When the zinc-blende phase of Al0.67Sc0.33N in which titanium substitutes for 2.08% of the cations and carbon for 2.08% of the anions (stress-free, one quasi-random Al31Sc16TiCN47 cell) is calculated with LDA (remark: not checked against measurements), the a-axis lattice parameter is 4.503 Å.

We ran LDA on Al0.75Sc0.25N, layered hexagonal, buckling suppressed by constraint, Si dopant on 12.5% and compensating V_cation on 4.17% of cation sites (stress-free, one quasi-random Al28Sc12Si6N48 cell) (remark: not checked against measurements) and found that its a-axis lattice parameter is 3.361 Å and its lattice constant c is 4.199 Å.

When wurtzite AlN co-doped with Mg (4.17% of cation sites) and Zr (4.17% of cation sites) (stress-free, one quasi-random Al44Mg2Zr2N48 cell) is calculated with LDA (remark: not checked against measurements), the a-axis lattice parameter is 3.122 Å and the lattice constant c is 4.959 Å.

We ran r2SCAN+rVV10 on polar orthorhombic (Pca21) HfO2 with Zr on 75% of the cation sites, with the dopants filling adjacent cation planes in turn, normal to the polar phase's b axis (stress-free, Zr24Hf8O64 cell) and found that its a-axis lattice parameter is 5.260 Å, its b-axis lattice parameter is 5.051 Å and its lattice constant c is 5.073 Å.

When Ruddlesden-Popper Sr3Ti2O7 with 1 La_Sr + 1 Na_Sr in a supercell of 2 formula units (lowest arrangement found, stress-free, space group P1, the ideal Ruddlesden-Popper cell's axes a ≤ b) is calculated with r2SCAN+rVV10 (remark: not checked against measurements), the cell length a is 3.865 Å, the unit cell parameter b is 3.867 Å, the lattice parameter c is 20.367 Å, the volume per formula unit is 152.18 Å3, the mean octahedron–anion–octahedron bond angle is 168.9 deg and the largest cell-angle deviation Δθ_max from 90° is 0.1 deg.

We ran HSE06 on Ge-substituted wurtzite AlN (cation-site fraction 18.8%) with compensating cation vacancies (cation-site fraction 6.25%) (stress-free, one quasi-random Al36Ge9N48 cell) (remark: not checked against measurements) and found that its a-axis lattice parameter is 3.116 Å and its lattice constant c is 4.998 Å.

We ran PBEsol on Ca-Zr co-doped h-BN-like GaN (25% Ca, 25% Zr of cation sites), constrained to be planar (stress-free, one quasi-random Ga24Ca12Zr12N48 cell) (remark: not checked against measurements) and found that its a-axis lattice parameter is 3.609 Å and its lattice constant c is 4.678 Å.

We ran PBEsol on (Mg, Ta) co-doped rutile TiO2 with 4 Mg and 8 Ta on Ti sites in 12 formula units (lowest arrangement found, stress-free, space group P42/mnm, the ideal rutile cell's axes a ≤ b) (remark: not checked against measurements) and found that its cell length a is 4.727 Å, its unit cell parameter b is 4.727 Å, its lattice parameter c is 3.059 Å and its volume per formula unit is 34.18 Å3.

We ran r2SCAN on Pt7Cu (Fm-3m) and found that its a-axis length is 7.808 Å. As measured, it has a = 7.789 Å (diffraction).

We ran PBEsol on hexagonal close-packed elemental ruthenium and found that its a-axis length is 2.6912 Å and its lattice parameter c is 4.2476 Å. When it is measured, a = 2.706, c = 4.281 Å (hexagonal).

When layered hexagonal (held flat) ZnO with Ca on 25% of the cation sites (stress-free, one quasi-random Zn36Ca12O48 cell) is calculated with LDA (remark: not checked against measurements), the a-axis lattice parameter is 3.492 Å and the lattice constant c is 4.501 Å.

When polar o-ZrO2 with 3.12% of the cations replaced by Ba and 1.56% of the O sites left vacant as compensation (stress-free, one quasi-random Zr31BaO63 cell) is calculated with r2SCAN (remark: not checked against measurements), the a-axis lattice parameter is 5.308 Å, the b-axis lattice parameter is 5.074 Å and the lattice constant c is 5.126 Å.

We ran PBEsol on h-BN-like AlN with 8.33% Sc substitution on the cation sublattice, layers constrained to be planar (stress-free, one quasi-random Al44Sc4N48 cell) and found that its a-axis lattice parameter is 3.336 Å and its lattice constant c is 4.170 Å.

We ran LDA on polar orthorhombic (Pca21) ZrO2 with La on 6.25% of the cation sites and Ta on 6.25% of the cation sites ((001) film at 0% biaxial strain, one quasi-random Zr28La2Ta2O64 cell) (remark: not checked against measurements) and found that its a-axis lattice parameter is 5.230 Å, its b-axis lattice parameter is 5.052 Å and its lattice constant c is 5.065 Å.

We ran r2SCAN on wurtzite AlN with Sc on 16.7% of the cation sites ((0001) film at -2% biaxial strain, one quasi-random Al40Sc8N48 cell) (remark: not checked against measurements) and found that its a-axis lattice parameter is 3.120 Å and its lattice constant c is 5.087 Å.

When hexagonal Rh5Y (P6/mmm, No. 191) is calculated with r2SCAN, the a-axis length is 5.183 Å and the lattice parameter c is 4.291 Å. Measurements on it find a = 5.141, c = 4.294 Å.